Calculated properties

Cs2NaBiI6 (Fm-3m), -0.75% biaxial strain in the (111) plane
functional: HSE06@PBE
theoretical minimum direct energy gap: 3.232 eV

Hf2GeSiO8 (No. 119), on the lattice of Hf2SnSiO8
functional: r²SCAN
theoretical minimum direct energy gap: 4.915 eV

Sb2Se2Te (No. 166)
functional: DFT-LDA
remark: doubtful: the gap is so narrow that the bands may be crossed or inverted
theoretical minimum direct energy gap: 0.065 eV

SiCO4 (No. 20)
functional: HSE
theoretical minimum direct energy gap: 8.544 eV

Na2AlInSi4O12 (No. 5), +2.4% biaxial strain in the (001) plane, other dimensions held
functional: PBE0@PBE
theoretical minimum direct energy gap: 6.565 eV

HfTeF2 (No. 123)
functional: GGA-PBE
remark: doubtful: the gap is so narrow that the bands may be crossed or inverted
theoretical minimum direct energy gap: 0.222 eV

MgCd2PAs (No. 156)
functional: PBE0@PBE
remark: doubtful: the step to a band edge, which was taken from another method's bands, may not hold here
theoretical minimum direct energy gap: 1.408 eV

K2HgO2 (No. 139), -3% biaxial strain in the (110) plane
functional: GGA-PBE
theoretical minimum direct energy gap: 2.465 eV

beta-Ge3N4 (P63/m), +1.6% uniaxial strain along [0001]
functional: HSE06@PBE
theoretical minimum direct energy gap: 3.192 eV

TiSn3O8 (Immm), -1.5% uniaxial strain along [100]
functional: GGA-PBE
theoretical minimum direct energy gap: 1.796 eV

MgCd3O4 (Cm)
functional: HSE
theoretical minimum direct energy gap: 1.662 eV

Si2N2O (No. 36), -1.5% biaxial strain in the (010) plane
functional: GGA-PBE
theoretical minimum direct energy gap: 5.183 eV

K2Se3 (Cmc21), -1% biaxial strain in the (010) plane
functional: HSE06@PBE
theoretical minimum direct energy gap: 1.402 eV

AlBN2 (No. 156)
functional: HSE
theoretical minimum direct energy gap: 6.367 eV

rutile SnO2 (No. 136), +2% biaxial strain in the (001) plane, other dimensions held
functional: PBE0@PBE
theoretical minimum direct energy gap: 3.146 eV
measured: unstrained SnO2 (rutile, P42/mnm): band gap 3.7 eV (0 K)

In2Ga3AlP6 (No. 8), -0.8% biaxial strain in the (100) plane
functional: GGA-PBEsol
theoretical minimum direct energy gap: 1.078 eV

ZnHgBr4, sheet, +1.2% biaxial strain in its plane
functional: GGA-PBE
theoretical minimum direct energy gap: 2.154 eV

β-GaN, +2.4% biaxial strain in the (110) plane, other dimensions held
functional: HSE06@PBE
theoretical minimum direct energy gap: 2.551 eV
measured: unstrained GaN (cubic, F-43m): band gap 3.3 eV

SnAs2CSe5 (No. 156)
functional: HSE
remark: doubtful: the gap is so narrow that the bands may be crossed or inverted
theoretical minimum direct energy gap: 0.204 eV

cubic perovskite LaAlO3, -3% uniaxial strain along [111]
functional: GGA-PBE
theoretical minimum direct energy gap: 3.417 eV
measured: unstrained LaAlO3 (R-3c): band gap 5.6 eV (single crystal, optical measurement)

Cd3Hf2SnO9 (P3m1)
functional: HSE06@PBE
theoretical minimum direct energy gap: 1.898 eV

Sn3SiSe8 (No. 164), -2.25% biaxial strain in the (0001) plane, other dimensions held
functional: HSE06@PBE
theoretical minimum direct energy gap: 1.239 eV

fluorite CdF2 (No. 225)
functional: GW (G0W0 from PBE)
theoretical minimum direct energy gap: 5.934 eV
measured: smallest direct gap 8.7 eV

hexagonal Ge2Sb2Te5
functional: HSE06@PBE
theoretical minimum direct energy gap: 0.625 eV
measured: optical gap 0.5 eV (hexagonal)

In2GaAlO6 (Cm), +1.12% shear strain between [100] and [010]
functional: optB88-vdW
theoretical minimum direct energy gap: 2.083 eV

BaCaHf2O6 (No. 123)
functional: revPBE
theoretical minimum direct energy gap: 3.980 eV

beta-PtI2, +3% shear strain between [100] and [010]
functional: rev-vdW-DF2
theoretical minimum direct energy gap: 0.905 eV

SnPtS2Se2 (P3m1)
functional: HSE
theoretical minimum direct energy gap: 1.594 eV

InS (No. 160)
functional: PBE+D3(BJ)
theoretical minimum direct energy gap: 0.757 eV
measured: InS (β, orthorhombic): smallest direct gap 2.58 eV

Na5LiF6 (C2/m), -0.5% uniaxial strain along [100]
functional: HSE06@PBE
theoretical minimum direct energy gap: 8.493 eV

AlBP2 (No. 115)
functional: r2SCAN0
theoretical minimum direct energy gap: 2.293 eV

β-Mg3As2 (No. 164), -1% biaxial strain in the (10-10) plane
functional: GW (G0W0 from PBE)
theoretical minimum direct energy gap: 1.645 eV
measured: unstrained Mg3As2 (cubic, Ia-3): band gap 2.6 eV